Computed values

Task: estimate the GGA-PBEsol result for Fe<sub>5</sub>Pt<sub>2</sub>Ni<sub>3</sub> intermetallic (P2/m, no. 10) (pressurized to 4 GPa).
Answer: volume 11.7 Å³ per atom

In the lab, unstrained PtSn4 (Ccce) shows a volume of 23.39 Å³/atom (diffraction).
Task: estimate the r²SCAN result for PtSn<sub>4</sub> intermetallic (Ccce, no. 68) (uniaxial strain ε = +3% along [001]).
Answer: volume 24.3 Å³ per atom

Q: What does GGA-PBE give for Pb<sub>2</sub>SSe (R-3m, no. 166)?
A: The volume is 28.7 Å³ per atom.

Q: What does r²SCAN give for Ba<sub>2</sub>ZrSnO<sub>6</sub> (barium zirconium tin oxide) (P4/mmm, no. 123) (uniaxial strain ε = +1% along [100])?
A: The volume is 14.6 Å³ per atom.

Q: What does GGA-PBEsol give for Li2NbBiO6 (R3) (-1% biaxial strain in the (0001) plane)?
A: The volume is 12.5 Å³ per atom.

Q: What does GGA-PBEsol give for Cr<sub>4</sub>GaAlB<sub>4</sub> (chromium gallium aluminum boride) (Cmmm, no. 65)?
A: The volume is 9.3 Å³ per atom.

Q: What does r²SCAN give for Ga<sub>3</sub>AsSb<sub>2</sub> (I-4m2, no. 119) (uniaxial strain ε = +2.4% along [001])?
A: The volume is 27.0 Å³ per atom.

Q: What does GGA-PBEsol give for Ba2ZrHfO6 (Fm-3m)?
A: The volume is 14.6 Å³ per atom.

Q: What does PET-OMat-S (machine-learned potential) give for Cu<sub>3</sub>Mn intermetallic (Pmmm, no. 47) (biaxial ε<sub>∥</sub> = -1.5%, (001) plane) (remark: doubtful: it relaxed to a cell whose proportions differ from the given one's by over 8%)?
A: The volume is 12.2 Å³ per atom.

Measurements on SrSi2 (P4132) find a volume of 23.26 Å³/atom (diffraction).
Task: estimate the GGA-PBEsol result for alpha-SrSi<sub>2</sub>.
Answer: volume 22.8 Å³ per atom

Q: What does GGA-PBE give for half-Heusler ZrCoBi?
A: The volume is 20.0 Å³ per atom.

Task: estimate the r²SCAN+rVV10 result for Al8Te2Se3S3 (P3m1).
Answer: volume 25.2 Å³ per atom